- rhombohedral ordered ScIn₀.₅Ga₀.₅O₃ (R3), uniaxially strained by +3% along [1-100]: PET-OMAD-S (machine-learned potential) cell volume per atom 12 Å³/atom
- tetragonal GeZr₄O₁₀ (I4/mmm), P = 8 GPa: r²SCAN+rVV10 cell volume per atom 10 Å³/atom
- monoclinic ordered ZnSiS₁.₅Te₁.₅ (C2/m): DFT (LDA) cell volume per atom 21 Å³/atom
- Td-tungsten(IV) selenide (Pmn2₁): PBE+D3(BJ) cell volume per atom 20 Å³/atom [experiment: WSe2 (P63/mmc): volume 20.26 Å³/atom (diffraction)]
- monoclinic CoAsP (P2₁), biaxial ε∥ = -3.6%, (001) plane: DFT-PBE cell volume per atom 14 Å³/atom
- trigonal Sc₂GaN₃ (P-3m1): DFT-PBEsol cell volume per atom 11 Å³/atom
- MoSTe (R3m): PBE+D3(BJ) cell volume per atom 20 Å³/atom
- cubic potassium fluoride (Fm-3m): SCAN cell volume per atom 18 Å³/atom [experiment: volume 19.11 Å³/atom (diffraction)]
- C (Fd-3m), at 4 GPa: DFT-PBEsol cell volume per atom 6 Å³/atom [experiment: C (Fd-3m) at ambient pressure: volume 5.67 Å³/atom (293 K, diffraction)]
- L10 PdZn (P4/mmm), +1% uniaxial strain along [100]: DFT-PBEsol cell volume per atom 14 Å³/atom [experiment: unstrained PdZn (P4/mmm): volume 14.06 Å³/atom (diffraction)]
- orthorhombic Ta₂S₅ (Pmmn): MACE-MPA-0 (machine-learned potential) (remark: doubtful: it relaxed to a cell whose proportions differ from the given one's by over 8%) cell volume per atom 30 Å³/atom
- rhombohedral Hf₂Nb₃N₅ (R-3m), P = 5 GPa: DFT-PBEsol cell volume per atom 11 Å³/atom
- zinc-blende gallium monophosphide, biaxial ε∥ = +2.4%, (001) plane: DFT-PBE cell volume per atom 21 Å³/atom [experiment: unstrained GaP (F-43m): volume 20.24 Å³/atom (diffraction)]
- monoclinic PbSiCl₆ (C2), uniaxially strained by +2.4% along [100]: PBE+D3(BJ) cell volume per atom 28 Å³/atom
- orthorhombic ordered In₀.₅Al₀.₅As₀.₅Sb₀.₅ (Pmm2): PET-MAD-S 1.6 (machine-learned potential) cell volume per atom 29 Å³/atom
- orthorhombic MoAl (Cmmm), uniaxially strained by +4.5% along [100]: DFT-PBEsol cell volume per atom 15 Å³/atom
- tetragonal LiBiCr₄O₈ (I-4m2), uniaxially strained by +1.2% along [100]: SevenNet-l3i5 (machine-learned potential) cell volume per atom 12 Å³/atom
- WMoS6 (Pmma): PET-OMAD-S (machine-learned potential) (remark: doubtful: it relaxed to a cell whose proportions differ from the given one's by over 8%) cell volume per atom 28 Å³/atom
- rock-salt columbium carbide: PET-OMAD-S (machine-learned potential) cell volume per atom 11 Å³/atom [experiment: volume 11.16 Å³/atom (diffraction)]
- rhombohedral KNbS₃ (R3m): DFT-PBE cell volume per atom 24 Å³/atom
- tetragonal Pd₂Co₃ (I4/mmm): EAM (force field) cell volume per atom 13 Å³/atom
- cubic La₃Sn (Pm-3m): DFT-PBE cell volume per atom 32 Å³/atom [experiment: volume 33.65 Å³/atom (diffraction)]
- L12 Ni₃Fe (Pm-3m), biaxial ε∥ = -4.5%, (001) plane: DFT-r2SCAN cell volume per atom 10 Å³/atom [experiment: unstrained Ni3Fe (Pm-3m): volume 11.14 Å³/atom (diffraction)]
- zincite (zinc monoxide): PBEsol+D3(BJ) cell volume per atom 12 Å³/atom [experiment: volume 11.90 Å³/atom (293 K, diffraction)]
- LaLuAl2O6 (I-42m): DFT-PBE cell volume per atom 11 Å³/atom
- CaCu5-type LaCo₅: DFT-PBE cell volume per atom 14 Å³/atom [experiment: volume 14.96 Å³/atom (diffraction)]
- monoclinic Ge₁₃C₃ (Cm): GFN1-xTB (tight binding) (remark: doubtful: it relaxed to a cell whose proportions differ from the given one's by over 8%) cell volume per atom 20 Å³/atom
- tetragonal MgGeO₂ (P4mm), P = 1.5 GPa: rev-vdW-DF2 cell volume per atom 14 Å³/atom
- orthorhombic hafnium germanate (Cmmm): PBE+U cell volume per atom 11 Å³/atom [experiment: HfGeO4 (I41/a): volume 10.34 Å³/atom (diffraction)]
- moganite (silicon(IV) oxide), uniaxially strained by +2% along [001]: DFT-PBEsol cell volume per atom 13 Å³/atom [experiment: unstrained SiO2 (C2/c): volume 12.67 Å³/atom (298 K, diffraction)]
- 2H-zinc monoselenide: PET-OMat-S (machine-learned potential) cell volume per atom 24 Å³/atom [experiment: volume 22.39 Å³/atom (diffraction)]
- rhombohedral ordered Sn₀.₅Ge₀.₅Se (R-3m): PBEsol+SOC cell volume per atom 24 Å³/atom